Computed values

[DFT-HSE06] At1 O5 V1 (Cc): calculated VBM–CBM gap = 2.7 eV
[DFT-HSE06] Br5 Cl1 Cs2 Tc1 (I4mm): calculated VBM–CBM gap = 2.8 eV
[DFT-r2SCAN] Y2ScNi (Imm2): calculated VBM–CBM gap = 0.0 eV
[DFT-HSE06] Sc2 Se4 Sr1 (Pnma): calculated VBM–CBM gap = 1.8 eV
[DFT-HSE06] Cr1 O4 Sr2 (P21/m): calculated VBM–CBM gap = 3.5 eV; vs expt.: Cr1 O4 Sr2 (I4/mmm): band gap 0.3 eV (film, in-plane optical conductivity)
[DFT-HSE06] Ag1 Cl4 Cu2 Rb1 (I222): calculated VBM–CBM gap = 3.3 eV
[DFT-HSE06] K1 S8 V5 (Cm): calculated VBM–CBM gap = 1.4 eV
[DFT-HSE06] CsNaSnF6 (Pbcn): calculated VBM–CBM gap = 7.8 eV
[DFT-HSE06] Br6 Ca1 Pu2 (C2/m): calculated VBM–CBM gap = 1.2 eV
[DFT-HSE06] Cl6 Li1 Re1 (C2/m): calculated VBM–CBM gap = 1.0 eV
[DFT-HSE06] Cu1 Eu1 S2 Sc1 Se1 (Cmcm): calculated VBM–CBM gap = 1.2 eV
[DFT-HSE06] Au1 Cd1 Fr1 S2 (Cmme): calculated VBM–CBM gap = 3.0 eV
[DFT-HSE06] Cs1 O6 Pa1 W1 (Imma): calculated VBM–CBM gap = 3.4 eV
[DFT-HSE06] Hg1 O8 Rh1 S2 (P-1): calculated VBM–CBM gap = 1.5 eV
[DFT-r2SCAN] B2 Ru5 Sc1 V2 (Cmmm): calculated VBM–CBM gap = 0.0 eV
[DFT-r2SCAN] Al1 Pt3 Y2 (P63/mmc): calculated VBM–CBM gap = 0.0 eV
[DFT-HSE06] F9 O3 V4 (P1): calculated VBM–CBM gap = 2.3 eV
[DFT-HSE06] NiCO3 (R-3c): calculated VBM–CBM gap = 5.4 eV
[DFT-HSE06] Cu2 Rb1 Se4 Ta1 (Ama2): calculated VBM–CBM gap = 2.6 eV
[DFT-HSE06] beta-Rb2CO3: calculated VBM–CBM gap = 5.0 eV
[r²SCAN+rVV10] Ce1 K2 Se4 Th1 (P2/m): calculated VBM–CBM gap = 0.0 eV
[DFT-HSE06] F1 O4 Sb3 (P2/c): calculated VBM–CBM gap = 3.7 eV
[DFT-HSE06] Br8 Pb3 Sn1 (R-3m): calculated VBM–CBM gap = 2.9 eV
[DFT-r2SCAN] Al5 Cu1 La1 Pt1 (Imm2): calculated VBM–CBM gap = 0.0 eV
[DFT-HSE06] Cs4 Pt1 Te1 (P4/mmm): calculated VBM–CBM gap = 2.1 eV
[DFT-r2SCAN] Ca2Ga3Al2 (C2/m): calculated VBM–CBM gap = 0.0 eV
[DFT-HSE06] C11H9N3O4 (P21/m): calculated VBM–CBM gap = 3.9 eV
[r²SCAN+rVV10] C4H16N2O8S2Zn (C2/m): calculated VBM–CBM gap = 5.5 eV
[DFT-HSE06] SrCd2O3 (Immm): calculated VBM–CBM gap = 2.0 eV
[DFT-HSE06] F2 Hg1 In1 Tl1 (P21/m): calculated VBM–CBM gap = 0.2 eV
[DFT-HSE06] CuAlGeS4 (I-4): calculated VBM–CBM gap = 2.9 eV
[DFT-HSE06] C9H9BrCuN5 (P-1): calculated VBM–CBM gap = 3.6 eV